Computed values

A neutral Zr-on-Pd antisite in Zr2PtPdCu2In2 in P-4m2 (32-atom cell) was studied in r2SCAN meta-GGA, where its average displacement of first-nearest-neighbor atoms away from the defect site equals 0.098 Å and its max. displacement of host atoms equals 0.128 Å.
The (100) surface plane of SrCuZnGe2 in #129 (4.3 Å film) was studied in HSE06 hybrid DFT (remark: doubtful), where its workfunction equals 3.63 eV.
Within AM05, a (101) film of MnFe2Al3 (about 8 Å thick ({310} on the underlying cubic axes), with In for the outermost Al) is found to have a workfunction of 3.84 eV.
Within optB88-vdW, Ga substituting for Si (site 4 of 5) in Ta3Si5C8 in Pm (1 in 10) (remark: doubtful: it includes the strain energy of another functional's geometry) is found to have an energy of substitution of 0.31 eV.
The (100) surface plane of Ag2InGaSe2Te2 in #5 (6.2 Å film) was studied in HSE06 hybrid DFT, where its average nearest-neighbor distance ⟨dNN⟩ equals 2.517 Å, its film thickness measured between the outermost atomic centers equals 6.453 Å and its shortest interatomic distance d_min equals 2.398 Å.
As measured, MnTe (F-43m) has a Young's modulus of 34 GPa (film, nanoindentation on the). As measured, MnTe (NiAs type, P63/mmc) has an ordered moment of 5 μB (for Mn). MnTe in F-43m was studied in DFT (PBEsol), where its mean density of states in a window of roughly ±0.4 eV centred on EF equals 0.688 states/eV per atom, its spin polarization near the Fermi level equals -60.95 %, its Hill-averaged shear modulus GH equals 9.92 GPa, its VRH-averaged elastic modulus E equals 27.22 GPa, its maximum site-projected spin moment equals 4.382 μB and its ν (Hill average) equals 0.373.
Nb2CoRh in C2/m was studied in r2SCAN meta-GGA, where its mean Rh–neighbor distance (12 nearest neighbors) equals 2.763 Å and its mean Co–neighbor distance (12 nearest neighbors) equals 2.755 Å.
Within SevenNet-l3i5 (machine-learned potential), a neutral Pd vacancy (next to 4 As) in Zr3Pd3NiAs4 in Pm (33-atom cell, from the pure elements) is found to have a ΔEf of 0.92 eV.
Within DFT (PBEsol), the (001) surface plane of MgNiO3 in #62 (7.3 Å film) is found to have a workfunction of 6.04 eV.
Within r2SCAN meta-GGA, Ti3Sn in #221 is found to have a mean density of states in a window of roughly ±0.4 eV centred on EF of 1.351 states/eV per atom.
Within r2SCAN meta-GGA, Sb_Si (site 4 of 4) in Hf2PdNiSi4 in #6 (1 in 16) is found to have an energy of substitution of 0.46 eV.
Within r²SCAN+SOC, H_i× in Ti2Au in #139 (27-atom cell, Ti-rich) (remark: doubtful: it includes the strain energy of another functional's geometry) is found to have a ΔEf of -0.56 eV.